Computed values

[PBEsol] ThAu₂ (space group No. 191), external pressure of 1.5 GPa: lowest Γ-point phonon frequency excluding acoustic modes (imaginary reported as negative) = 67.54 cm⁻¹
[GW (G0W0 from PBE)] rock-salt NaCl (space group Fm-3m): calculated E_g = 8.1 eV [measured: optical gap = 7.9 eV (lowest absorption peak)]
[MACE-MPA-0 (machine-learned potential)] hexagonal nickel(II) sulfide: lowest Γ-point phonon frequency excluding acoustic modes (imaginary reported as negative) = 72.30 cm⁻¹
[PBE] rock-salt CaTe (space group Fm-3m), at 0.5 GPa (remark: without LO-TO splitting): highest phonon wavenumber at q = 0 (without LO–TO splitting) = 155 cm⁻¹